Hg₂SSe (R3m, no. 160) by LDA (remark: doubtful: it includes the strain energy of another functional's geometry) → energy of formation -0.2 eV/atom
Cd₂SeTe (R3m, no. 160) by WC (remark: doubtful: the gap is so narrow that the bands may be crossed or inverted) → calculated smallest direct gap 0.041 eV
PtPdNi₂Ge₄ (Pm, no. 6), (001) biaxial strain, ε = -1.2% by PBEsol → density of states within about 0.2 eV of the Fermi level 0.283 states/eV per atom, energy relative to the unstrained cell 3.323 meV/atom, mean in-plane stress, positive in tension -2.864 GPa
Ga₄TeSe₂S (P3m1, no. 156) by PET-OMat-S+D3(BJ) (machine-learned potential) → energy of formation -0.5 eV/atom
rock-salt lanthanum monobismuthide by LDA+SOC → calculated band gap 0.0 eV; vs experiment: band gap 0 eV (NaCl type, a metal, no gap)
hexagonal NiSe (P63/mmc), at 5 GPa by PBEsol → volume 14 Å³/atom; vs experiment: NiSe (P63/mmc) at ambient pressure: volume 15.51 Å³/atom (diffraction)
Cd₂Zn₂S₃Se (P3m1, no. 156), lattice fixed to that of Mg₂Zn₂S₃Se by HSE06@PBE → calculated smallest direct gap 2.248 eV
LuTiO₂S (P4/mmm, no. 123), lattice fixed to that of PrTiO₂S by PBE → calculated band gap 0.0 eV
tausonite (strontium titanium trioxide), +2% biaxial (001) strain at constant perpendicular cell length by HSE06 → calculated band gap 3.1 eV; vs experiment: unstrained SrTiO3 (Pm-3m): band gap 3.2 eV (298 K)
bismuth antimonate (Cmmm, no. 65) by PET-MAD-S 1.6 (machine-learned potential) → lowest optical phonon at the zone centre (negative if imaginary) 47.17 cm⁻¹
AlVRe₂ (F4̄3m, no. 216), +3% strain along [001], no Poisson relaxation by PBEsol → density of states at the Fermi level 0.951 states/eV per atom, mean Fermi velocity 3.663 10⁵ m/s, energy relative to the unstrained cell 11.20 meV/atom, uniaxial stress, positive in tension 8.804 GPa
B1 thallium monochloride by SCAN → energy relative to the CsCl type structure 5.03 meV/atom
CuNi₂I₆, two-dimensional structure by PBE (remark: doubtful) → net moment 0.4 μB/atom
YNi₄B (P6/mmm, no. 191), ε_[112̄0] = +3%, uniaxial by PBEsol → density of states within about 0.4 eV of the Fermi level 0.578 states/eV per atom, energy relative to the unstrained cell 7.054 meV/atom, uniaxial stress, positive in tension 6.249 GPa
LiNb₂O₅ (Cmmm, no. 65), ε_[010] = +1.5%, uniaxial by MACE-MPA-0 (machine-learned potential) (remark: doubtful: it relaxed to a cell whose proportions differ from the given one's by over 8%) → energy relative to the unstrained cell 0.582 meV/atom, uniaxial stress, positive in tension 0.968 GPa
CoFe (Pm-3m), -1% uniaxial strain along [111] by LDA → volume 11 Å³/atom; vs experiment: unstrained CoFe (Pm-3m): volume 11.66 Å³/atom (diffraction)
MnCo₃Ni (R3m, no. 160) by MEAM (force field) → bulk modulus 187 GPa
HfCrFe₂ (P4/mmm, no. 123), -3.6% strain along [001], no Poisson relaxation by PET-MAD-S 1.6 (machine-learned potential) → energy relative to the unstrained cell 19.07 meV/atom, uniaxial stress, positive in tension -12.91 GPa
CuSbOSe (R3m, no. 160) by PBEsol (remark: without LO-TO splitting) → top optical phonon 281 cm-1
SrMnSi₂ (I4/mmm, no. 139), at 4 GPa by PBEsol → calculated band gap 0.0 eV
NbMo₂TaS₈ (P6̄m2, no. 187), at 1 GPa by PBE+D3(BJ) (remark: doubtful) → density of states within about 0.4 eV of the Fermi level 0.344 states/eV per atom
CdZnSn2O6 (R3) by PET-OMAD-S (machine-learned potential) → volume 12 Å³/atom
NaLa₄FeO₈ (Cmmm, no. 65) by r2SCAN → largest spin moment on one atom 4.060 μB
h-boron nitride (P6₃/mmc, no. 194) by r2SCAN → mean electron mass 0.55 m_e
In₃B₄As₇ (Cm, no. 8), at 2 GPa by r²SCAN+rVV10 → lattice constant a 9.962 Å, lattice constant b 7.003 Å, lattice constant c 9.898 Å, density 5.039 g/cm³, mean distance to the nearest neighbour 2.064 Å, mean distance from the As site to its first shell of neighbours 2.002 Å
MoSnS₄, two-dimensional structure by r2SCAN → density of states within about 0.2 eV of the Fermi level 0.356 states/eV per atom
Ge₄C (I4̄m2, no. 119) by GFN1-xTB (tight binding) → bulk modulus 91 GPa
Sb2Se3 (Pnma), -1% biaxial strain in the (100) plane by PBE+D3(BJ) → volume 26 Å³/atom; vs experiment: unstrained Sb2Se3 (Pnma): volume 27.09 Å³/atom (diffraction)
wurtzite indium monoarsenide (P6₃mc, no. 186) by PBEsol → density 5.580 g/cm³, mean distance to the nearest neighbour 2.635 Å, lattice constant a 4.297 Å, lattice constant c 7.062 Å, mean distance from the As site to its 4 nearest neighbours 2.637 Å; vs experiment: a = 4.274 Å (wurtzite); InAs (cubic -43m, F-43m): density 5672 kg/m³, or 5.672 g/cm³
AgSn (P3m1, no. 156) by LDA → mean Fermi velocity 10.81 10⁵ m/s
hafnium titanate (Pmn2₁, no. 31) by PBE (remark: doubtful) → mean electron mass 1.70 m_e
MnZn₄S₅ (P3m1, no. 156) by r2SCAN → largest spin moment on one atom 4.404 μB